{"compound": "VCu3S4", "space_group": "P-43m", "method": "DFT-PBEsol", "volume [Å³ per atom]": 17.3, "observed": "volume 19.59 Å³/atom (diffraction)"}
{"compound": "MoTiSi4", "space_group": "P4/mmm", "method": "r2SCAN+SOC", "volume [Å³ per atom]": 13.7}